{"compound": "ZnRh₃", "space_group": "P6̄m2", "method": "DFT-PBEsol", "calculated energy gap [eV]": 0.00}
{"compound": "VRh₂", "space_group": "Cmcm", "method": "SevenNet-0 (machine-learned potential)", "remark": "without LO-TO splitting", "highest Γ-point phonon frequency [1/cm]": 249}
{"compound": "NiAu₇", "space_group": "Fm3̄m", "method": "HISS", "remark": "doubtful: a missing or small moment may come from starting with too little spin, or none", "near-Fermi-level density of states (DOS, window half-width ≈ 0.2 eV) [states/eV per atom]": 0.249}
{"compound": "Au₄SrAs₂", "space_group": "R3̄m", "method": "DFT-PBEsol", "elastic stiffness coefficient c33 [GPa]": 89.40, "elastic stiffness coefficient c44 [GPa]": 12.71, "polycrystalline Poisson's ratio ν (Hill average)": 0.411, "vL (polycrystal) [km s⁻¹]": 2.879, "S-wave velocity of the polycrystalline material [km s⁻¹]": 1.121, "Debye temperature from elastic wave velocities [K]": 138.8}
{"compound": "Ir₂Cu₂Pd", "space_group": "C2/m", "method": "DFT (r2SCAN)", "lattice parameter a [Å]": 4.671, "b-axis length [Å]": 2.699, "c [Å]": 10.77, "density [g/cm3]": 15.28, "average nearest-neighbor distance [Å]": 2.629, "average distance between Pd and its 12 nearest neighbours [Å]": 2.663}
{"compound": "LaAuAs", "space_group": "I4₁md", "method": "DFT-PBEsol", "remark": "without LO-TO splitting", "highest Γ-point phonon frequency [1/cm]": 216}
{"compound": "ordered Ga₀.₂Al₀.₈As", "space_group": "I4̄m2", "method": "DFT (r2SCAN)", "B0 [GPa]": 76}
{"compound": "TiRh₂Zn", "space_group": "Fm3̄m", "method": "DFT-PBEsol", "formation energy per atom [eV per atom]": -0.78}
{"compound": "Mg₂C", "space_group": "Fm3̄m", "method": "DFT (LDA)", "atomic volume [A^3/atom]": 12.9}
{"compound": "KAsO₃", "space_group": "R3̄", "method": "hybrid DFT (HSE06)", "atomic volume [A^3/atom]": 13.2, "experiment": "KAsO3 (P21/c): volume = 17.18 Å³/atom (100 K, diffraction)"}
{"compound": "Cu₂Ga₂Al", "space_group": "P3̄m1", "method": "DFT-PBEsol", "near-Fermi-level density of states (DOS, window half-width ≈ 0.2 eV) [states/eV per atom]": 0.366, "intraband plasma frequency ωp (isotropic average) [eV]": 7.310, "basal-plane Drude plasma energy ħω_p [eV]": 7.117, "Drude plasma energy ħω_p along the c axis [eV]": 7.683, "orientation-averaged ρλ product [10⁻¹⁶ Ω m²]": 9.167, "in-plane ρ0 × λ (⊥ c) [10⁻¹⁶ Ω m²]": 9.776}
{"compound": "SrCdCu₂As₂", "space_group": "P3̄m1", "method": "TM", "remark": "doubtful: it includes the strain energy of another functional's geometry", "formation energy per atom [eV per atom]": -0.42}
{"compound": "Zn₃Se₂S", "space_group": "Cmc2₁", "method": "DFT-PBEsol", "calculated energy gap [eV]": 1.55}
{"compound": "Al₆As₅N", "space_group": "P31m", "method": "DFT (r2SCAN)", "direction-averaged lattice contribution to the thermal conductivity at 300 K [W m⁻¹ K⁻¹]": 35.16, "lattice thermal conductivity κ⊥ (normal to c) at 300 K [W m⁻¹ K⁻¹]": 35.17, "c-axis lattice thermal conductivity at 300 K [W m⁻¹ K⁻¹]": 35.15, "average κL at 300 K (isotopically pure) [W m⁻¹ K⁻¹]": 35.17}
{"compound": "Hf₂Zr₂O", "space_group": "P3̄m1", "method": "hybrid DFT (HSE06)", "atomic volume [A^3/atom]": 18.8}
{"compound": "ordered NaInSe₀.₅Te₁.₅", "space_group": "C2", "method": "DFT-PBEsol", "atomic volume [A^3/atom]": 35.4}
{"compound": "ordered Cd₀.₅Zn₀.₅SnO₃", "space_group": "R3", "method": "hybrid DFT (HSE06)", "frequency of the lowest Γ-point optical mode (negative values denote imaginary frequencies) [1/cm]": 109.2}
{"compound": "ordered K₁.₅Rb₀.₅Sn₀.₅Ge₀.₅As₂", "space_group": "P1", "method": "DFT-PBEsol", "B0 [GPa]": 21}
{"compound": "Rb₂LiBi", "space_group": "Cmcm", "method": "DFT-PBEsol", "atomic volume [A^3/atom]": 40.1}
{"compound": "In5GaAs2P2Sb2", "space_group": "C2", "method": "DFT (r2SCAN)", "average distance between P and its 4 nearest neighbours [Å]": 2.547, "average distance between As and its 4 nearest neighbours [Å]": 2.628}
{"compound": "BSe", "space_group": "P3̄m1", "system": "lattice fixed to that of BS", "method": "PBEsol+D3(BJ)", "calculated Eg (direct) [eV]": 3.174}
{"compound": "AuBiIn", "space_group": "F4̄3m", "method": "DFT-PBEsol", "atomic volume [A^3/atom]": 26.0}
{"compound": "FrBr₂", "space_group": "C2/m", "method": "DFT-PBEsol", "frequency of the lowest Γ-point optical mode (negative values denote imaginary frequencies) [1/cm]": 12.90, "average high-frequency dielectric constant": 3.810, "n_avg (long-wavelength limit, mean over directions)": 1.952}
{"compound": "VMo₂CrO₆", "space_group": "R3", "system": "P = 4 GPa", "method": "r²SCAN+rVV10", "near-Fermi-level density of states (DOS, window half-width ≈ 0.2 eV) [states/eV per atom]": 0.425}